## ordered Hg₀.₅Zn₀.₅Te [P3m1, No. 156], uniaxial [0001] strain of +0.5%
PBE results
theoretical band gap: 0.0 eV

## 33R-carborundum
r²SCAN results
mean electron effective mass: 0.47 m_e
measured: SiC (phase not stated): electron mass = 0.6 m_e

## SnReS₄ [P3m1, No. 156]
LDA results
net magnetic moment: 0.1 μB/atom

## fcc nickel
WC results
elastic constant C12: 176.3 GPa
elastic constant C44: 136.2 GPa
largest spin moment on one atom: 0.665 μB
measured: C12 = 155 GPa (single crystal, mean of published measurements), C44 = 124.7 GPa (fcc), ordered moment = 0.6 μB (for Ni, reduced to saturation at 0 K)

## FeNiB₂ [P2₁/c, No. 14]
PBEsol results
density: 7.343 g/cm³
mean distance to the nearest neighbour: 1.939 Å
lattice constant a: 4.935 Å
lattice constant b: 5.220 Å
lattice constant c: 4.943 Å
β of the conventional cell: 104.7 °

## barium ferroniobate (Ba₂FeNbO₆) [P4/mmm, No. 123]
PBEsol results
density of states within about 0.2 eV of the Fermi level: 0.244 states/eV per atom
spin polarisation near the Fermi level: -49.48 %
largest spin moment on one atom: 3.495 μB

## Au₄InSb [R3, No. 146]
PET-OMat-S (machine-learned potential) results
volume: 21 Å³/atom

## LaIr₃ [R3̄m, No. 166], +0.8% biaxial strain parallel to (0001)
PBEsol results
lattice constant a: 5.388 Å
lattice constant c: 26.22 Å
density: 16.22 g/cm³
mean distance to the nearest neighbour: 2.737 Å
shortest distance from Ir to its first shell of neighbours: 2.595 Å
longest distance from Ir to its first shell of neighbours: 2.735 Å
measured: unstrained LaIr3 (rhombohedral PuNi3 type, R-3m): a = 5.32, c = 26.34 Å (hexagonal setting, diffraction)

## GaIn₅N₆ [Amm2, No. 38]
PET-MAD-S 1.6 (machine-learned potential) results
lowest optical phonon at the zone centre (negative if imaginary): -276.2 cm⁻¹

## Hf₂TiMoC₄ [C2/m, No. 12], uniaxial [010] strain of -1%
PET-OMAD-S (machine-learned potential) results
volume: 11 Å³/atom

## NbMo₃C₂N₂ [Pm, No. 6], -2.4% biaxial strain parallel to (010)
LDA (VWN) results
density of states within about 0.2 eV of the Fermi level: 0.298 states/eV per atom

## ordered Sn₀.₄Si₀.₆O₂ [C2, No. 5], using the Ge₂Si₃O₁₀ cell parameters
r²SCAN results
remark: doubtful
hole mass (harmonic mean over directions): 4.076 m_e

## Na₃CuI₄ [R3̄m, No. 166], external pressure of 2 GPa
PBE results
lattice constant a: 4.310 Å
lattice constant c: 43.23 Å
density: 4.586 g/cm³
mean distance to the nearest neighbour: 3.041 Å
shortest distance from I to its first shell of neighbours: 2.907 Å
longest distance from I to its first shell of neighbours: 3.148 Å

## B4 magnesium selenide
PBEsol results
remark: without LO-TO splitting
highest zone-center phonon frequency: 289 cm-1

## thortveitite-type indium pyrosilicate, +2.25% biaxial strain parallel to (100)
HSE06@PBE results
theoretical band gap: 4.2 eV

## NbCo2Pt [P4/mmm], -2% uniaxial strain along [110]
PBEsol results
mean transverse strain: 0.553 %

## ordered GeS₀.₂₅Se₀.₅Te₀.₂₅ [Pm, No. 6]
rev-vdW-DF2 results
formation energy: -0.2 eV/atom

## Y₂NiGa₈ [P4/mmm, No. 123]
PBE results
lattice constant a: 4.270 Å
lattice constant c: 11.09 Å

## HfZr₆CN₆ [Cm, No. 8]
LDA results
lattice constant a: 10.16 Å
lattice constant b: 4.533 Å
lattice constant c: 7.180 Å
density: 8.339 g/cm³
mean distance to the nearest neighbour: 2.251 Å
β of the conventional cell: 98.14 °

## GeBi₂S₂Te₂ [Imm2, No. 44]
PBE results
formation energy: -0.1 eV/atom

## wurtzite cadmium(II) telluride
LDA results
lowest optical phonon at the zone centre (negative if imaginary): 27.61 cm⁻¹

## ordered GaTe₀.₂₅Se₀.₂₅S₀.₅ [P3m1, No. 156]
PET-OMat-S+D3(BJ) (machine-learned potential) results
lowest optical phonon at the zone centre (negative if imaginary): 14.37 cm⁻¹

## Ta₂ReRu [Fm3̄m, No. 225]
MS2 results
density of states within about 0.2 eV of the Fermi level: 0.618 states/eV per atom
mean Fermi velocity: 4.711 10⁵ m/s

## ordered Ba₀.₅Ca₀.₅Hf₀.₅Ti₀.₅O₃ [I4̄, No. 82], external pressure of 7.5 GPa
LDA results
mean electron effective mass: 2.01 m_e